Simulation summary

- In3AlGaP5 [Cm], (010) surface, 6.0 Å film: PBEsol computed E_gap 0.54 eV
- BiSbSeTe2 [P21/m], sheet, 1 layer: PBE+D3(BJ) computed E_gap 0.77 eV
- Hf4Se3S5 [Cm], sheet, 2 layers: PBE+D3(BJ) computed E_gap 0.75 eV
- monoclinic GaTe [C2/m], sheet, 2 layers: LDA computed E_gap 1.12 eV; vs experiment: GaTe (C2/m): band gap 1.67 eV (nanostructure, 4 layers, room-temperature photoluminescence peak)
- O4 Si1 Ti1 [Imm2], (110) face, 9.7 Å film: HSE06 computed E_gap 1.98 eV
- zinc-blende CdS [F-43m], (110) face, 18.7 Å film: HSE06 computed E_gap 2.34 eV; vs experiment: bulk CdS (sphalerite, F-43m): band gap 2.42 eV (298 K)
- Br1 I1 Pb1, sheet: HSE06 computed E_gap 3.21 eV
- Ag2 Se1 [P212121], (100) face, 4.5 Å film: TPSS computed E_gap 1.39 eV; vs experiment: bulk Ag2 Se1 (β, orthorhombic, P212121): band gap 0.15 eV (bulk)